DFT results

D022 niobium trialuminide
functional: PBE
volume: 16.0 Å³ per atom

neodymium dititanate (Nd$_2$Ti$_2$O$_7$) (P2$_1$)
functional: PBE
volume: 12.7 Å³ per atom
observed: volume = 12.26 Å³/atom (293 K, diffraction)

RbCuZrS$_3$ (Cmcm)
functional: PBE
volume: 23.2 Å³ per atom

copper(II) metaarsenite (CuAs$_2$O$_4$) (P4$_2$/mbc)
functional: rVV10
volume: 15.4 Å³ per atom
observed: volume = 14.69 Å³/atom (diffraction)

OsAl$_2$ (I4/mmm)
functional: revTPSS
volume: 13.8 Å³ per atom

C40 VSi2 (P6422)
functional: r2SCAN
volume: 12.5 Å³ per atom
observed: volume = 12.82 Å³/atom (diffraction)

spinel-type potassium tetracyanocadmate
functional: r2SCAN
volume: 24.2 Å³ per atom
observed: volume = 24.06 Å³/atom (diffraction)

Zn2P2S6 (C2/m)
functional: PBE
volume: 23.4 Å³ per atom

La3Ni (Pnma)
functional: RPBE
volume: 31.8 Å³ per atom

magnesium oxide (MgO)
functional: MS2
volume: 9.2 Å³ per atom
observed: volume = 9.34 Å³/atom (diffraction)

cubic europium(II) fluoride
functional: r2SCAN+D4
volume: 16.2 Å³ per atom
observed: volume = 16.23 Å³/atom (diffraction)

β-PbO2 (P42/mnm)
functional: rVV10
volume: 15.0 Å³ per atom
observed: volume = 13.87 Å³/atom (diffraction)

D024 HfPd$_3$
functional: r2SCAN0
volume: 15.6 Å³ per atom
observed: volume = 15.57 Å³/atom (diffraction)

rutile-type iridium oxide
functional: revPBE
volume: 11.0 Å³ per atom
observed: volume = 10.68 Å³/atom (diffraction)

zircon-type LuPO4 (I41/amd)
functional: revPBE
volume: 12.1 Å³ per atom
observed: volume = 11.40 Å³/atom (diffraction)

cadmium telluromolybdate (CdMoTeO$_6$) (P$\bar{4}$2$_1$m)
functional: vdW-DF-cx
volume: 13.9 Å³ per atom
observed: volume = 14.05 Å³/atom (diffraction)

Fe$_3$Al$_2$Si$_4$ (Cmcm)
functional: r2SCAN-L
volume: 12.3 Å³ per atom
observed: volume = 12.81 Å³/atom (293 K, diffraction)

L12 HfRh$_3$
functional: HSEsol
volume: 14.5 Å³ per atom
observed: volume = 14.96 Å³/atom (diffraction)

NaLuS2 (R-3m)
functional: RPBE
volume: 23.0 Å³ per atom
observed: volume = 21.49 Å³/atom (293 K, diffraction)

perovskite potassium copper fluoride (I4/mcm)
functional: LAK
volume: 13.4 Å³ per atom
observed: volume = 13.49 Å³/atom (diffraction)

Pb$_3$(B$_3$O$_7$)(NO$_3$) (Pnma)
functional: PBEsol
volume: 13.6 Å³ per atom
observed: volume = 13.46 Å³/atom (293 K, diffraction)

KSbSe$_2$ (P$\bar{1}$)
functional: PBE0
volume: 33.7 Å³ per atom
observed: volume = 30.48 Å³/atom (diffraction)

AlCl3 (C2/m)
functional: vdW-DF3-opt2
volume: 21.9 Å³ per atom
observed: volume = 22.09 Å³/atom (diffraction)

Cs2SnI6 (Fm-3m)
functional: revPBE
volume: 55.9 Å³ per atom
observed: volume = 43.67 Å³/atom (293 K, diffraction)

Zr2Ga (I4/mcm)
functional: optB88-vdW
volume: 20.3 Å³ per atom
observed: volume = 20.39 Å³/atom (diffraction)

tetragonal CsAuI3 perovskite (I4/mmm)
functional: PBE+D3
volume: 40.7 Å³ per atom
observed: volume = 41.49 Å³/atom (297 K, diffraction)

Ga2Sn2S5 (Pna21)
functional: AM05
volume: 23.7 Å³ per atom
observed: volume = 23.33 Å³/atom (diffraction)

hP12-tungsten diboride (P6$_3$/mmc)
functional: HSE06
volume: 9.1 Å³ per atom
observed: volume = 8.91 Å³/atom (diffraction)

δ-MoN (P63mc)
functional: PBE+D3
volume: 9.9 Å³ per atom
observed: volume = 10.01 Å³/atom (diffraction)

β-NaFeO2-type lithium thiogallate
functional: PBE0
volume: 20.1 Å³ per atom
observed: volume = 19.90 Å³/atom (diffraction)

CuSe$_3$Br (Pmna)
functional: revTPSS
volume: 25.5 Å³ per atom
observed: volume = 24.80 Å³/atom (diffraction)

Ca$_{10}$Ge$_{16}$B$_6$O$_{51}$ (Pba2)
functional: r2SCAN+D4
volume: 11.2 Å³ per atom